{"compound": "GeSSe", "space_group": "P63mc", "method": "DFT-LDA", "V/N [Å³ per atom]": 20}
{"compound": "trigonal SrTaSbO₆", "space_group": "P312, #149", "method": "GGA-PBEsol", "V/N [Å³ per atom]": 15}
{"compound": "La3RuIn", "space_group": "Fmmm", "method": "r²SCAN", "V/N [Å³ per atom]": 29}
{"compound": "orthorhombic URh₂Si₂", "space_group": "Fmmm, #69", "measured": "URh2Si2 (I4/mmm): volume = 15.94 Å³/atom (diffraction)", "method": "GGA-PBEsol", "V/N [Å³ per atom]": 16}
{"compound": "chalcopyrite cadmium tin diarsenide", "space_group": "I4̄2d, #122", "system": "-1.5% biaxial strain in the (110) plane", "method": "GGA-PBEsol", "V/N [Å³ per atom]": 28}
{"compound": "Lu2Br5", "space_group": "P21/m", "system": "-3% uniaxial strain along [010]", "method": "HSE06+D3(BJ)", "V/N [Å³ per atom]": 27}
{"compound": "trigonal In₄B₂P₅As", "space_group": "P3m1, #156", "method": "SevenNet-0+D3(BJ) (machine-learned potential)", "V/N [Å³ per atom]": 20}
{"compound": "tetragonal ScPb₂TaO₆", "space_group": "P4/mmm, #123", "method": "GGA-PBEsol", "V/N [Å³ per atom]": 13}
{"compound": "Cu8Pb", "space_group": "I4/mmm", "method": "GFN1-xTB (tight binding)", "V/N [Å³ per atom]": 15}
{"compound": "AgCuAl2Te4", "space_group": "I-4", "method": "AM05", "V/N [Å³ per atom]": 29}
{"compound": "monoclinic Ca₃Cd₄In₂", "space_group": "C2/m, #12", "method": "PET-OMAD-S (machine-learned potential)", "V/N [Å³ per atom]": 25}
{"compound": "La2ScAlO6", "space_group": "I4/m", "method": "GGA-PBEsol", "V/N [Å³ per atom]": 12}
{"compound": "monoclinic C₆H₈As₂", "space_group": "P2₁/c, #14", "method": "HSE06+D3", "V/N [Å³ per atom]": 11}
{"compound": "monoclinic C₆H₇N₃O₃", "space_group": "P2₁/c, #14", "system": "-0.8% biaxial strain in the (001) plane", "measured": "unstrained C6H7N3O3 (P21/c): volume = 8.66 Å³/atom (120 K, diffraction)", "method": "r2SCAN+D3(BJ)", "V/N [Å³ per atom]": 9}
{"compound": "orthorhombic SrPtIn", "space_group": "Pnma, #62", "method": "r²SCAN", "V/N [Å³ per atom]": 25}
{"compound": "orthorhombic BeAu₂GeSe₄", "space_group": "Ama2, #40", "method": "GGA-PBEsol", "V/N [Å³ per atom]": 23}